Compound & Symmetry & Case & Functional & Remark & Result & experiment \\
\hline
cubic Y₂Sc₆O & Fm-3m & B substitutional on O, site fraction 1/4 & PBEsol & - & electronic density of states near the Fermi level (within about 0.4 eV) 1.438 states/eV per atom & - \\
tetragonal Pt₃Al & P4/mbm & Y substitutional on Pt (site 2 of 3), site fraction 1/24 & HSE06 & - & substitution energy -1.55 eV & - \\
β-Cr2N & P-31m & Cu substituting for Cr, 1 in 18 & AM05 & - & electronic density of states near the Fermi level (within about 0.4 eV) 1.021 states/eV per atom & - \\
orthorhombic Mg₃Sn₅O₈ & Cmm2 & sheet, 2 ML & rev-vdW-DF2 & doubtful & electron affinity χ 3.54 eV & - \\
orthorhombic HfVGa & Imma & W substitutional on vanadium, site fraction 1/12 & r2SCAN & - & a-axis length 5.027 Å; length of lattice vector b 5.256 Å; unit cell dimension c 7.482 Å; mean dopant-site bond length (CN = 6) 2.618 Å; volume change per atom 0.447 % & - \\
tetragonal AgIn₂PSe₂ & I-4m2 & S substitutional on Se, site fraction 1/10 & HSE06 & - & calculated width of the largest electronic gap close to E_F 0.870 eV; calculated E_gap (HOMO-LUMO) 0.870 eV & - \\
demicheleite-(Cl) (bismuth sulfochloride) & Pnma & - & LDA & doubtful: it includes the strain energy of another functional's geometry & E_f -0.80 eV/atom & formation enthalpy -208 kJ/mol, or -0.717 eV per atom (give or take 0.023, at 298 K, from decomposition pressures) \\
orthorhombic TaNb₂Mo₉ & Immm & - & optB88-vdW & - & calculated E_g 0.00 eV & - \\
monoclinic Hf₃Se₄Te₂ & C2/m & - & HSE06+D3 & - & V/N 27.5 Å^3/atom & - \\
monoclinic BaSrPbGe & C2 & - & TM & - & electronic density of states near the Fermi level (within about 0.4 eV) 0.466 states/eV per atom & - \\
tetragonal GaAl₄As₂Sb₃(100) surface & I-4m2 & 8.4 Å slab & LDA & - & electron affinity χ 4.34 eV & - \\
trigonal La₂PbI₂ & P-3m1 & - & HSE06+D3(BJ) & doubtful: it includes the strain energy of another functional's geometry & E_f -1.51 eV/atom & - \\
rhombohedral LaAuO(11-20) surface & R-3m & 10.1 Å slab & PBEsol & - & electron affinity χ 2.89 eV & - \\
triclinic Te₅S & P1 & - & rVV10 & doubtful: the cell and its end members may not have kept one structure & ΔH_mix from the P3221 end members S and Te 18.06 meV/atom & - \\
monoclinic Pt₂SSe₂Te & Cm & N substitutional on S (site 1 of 2), site fraction 1/6 & HSE06+D3(BJ) & - & electronic density of states near the Fermi level (within about 0.4 eV) 0.122 states/eV per atom & - \\
Cu2SnP2 & P-3m1 & (11-20) surface, 5.7 Å film & optPBE-vdW & - & electronic density of states near the Fermi level (within about 0.2 eV) 0.573 states/eV per atom & - \\